Calculated properties

formula; symmetry; case; functional; remark; result; experiment
AlGa3N3As; Cm; -; r2SCAN; -; ΔEf -0.47 eV/atom; -
V3Cr2; Fmmm; -; rev-vdW-DF2; -; average DOS within approximately ±0.4 eV of the Fermi level 1.200 states/eV per atom; -
Co2NiZnN; P4/mmm; -; HSE06; -; cell volume per atom 10.9 Å³/atom; -
RbKAgSb; Ama2; -; vdW-DF-cx; -; electron effective mass 0.48 mₑ; -
In2Ga4AsP3BiSb; C2; -; PET-OMAD-S (machine-learned potential); -; ΔEf -0.16 eV/atom; -
KAlO2; Pna21; -; HISS; -; cell volume per atom 14.4 Å³/atom; KAlO2 (Pbca): volume 14.35 Å³/atom (300 K, diffraction)
Sr2FeAuP2; P-6m2; -; WC; not the ground state; ΔEf -0.70 eV/atom; -
Au3AgZn2; P4/mmm; at the lattice parameters of Au3AgCu2; r²SCAN+rVV10; -; average DOS within approximately ±0.2 eV of the Fermi level 0.275 states/eV per atom; -
NaRhSe2; P-3m1; -; PBEsol; doubtful; ε(0) 17.5; -
MgCdCuInSe4; Cm; -; r2SCAN; -; ΔEf -0.81 eV/atom; -
SnGeSi; Imm2; -; LDA; -; min. optical phonon freq. at Γ (imag. as negative) 55.81 cm-1; -
Cd6Se3Te2S; P31m; -; PET-MAD-S 1.6 (machine-learned potential); -; "transverse sound velocity vt of the polycrystalline aggregate 1.590 km s⁻¹; θD from elastic constants 171.1 K"; -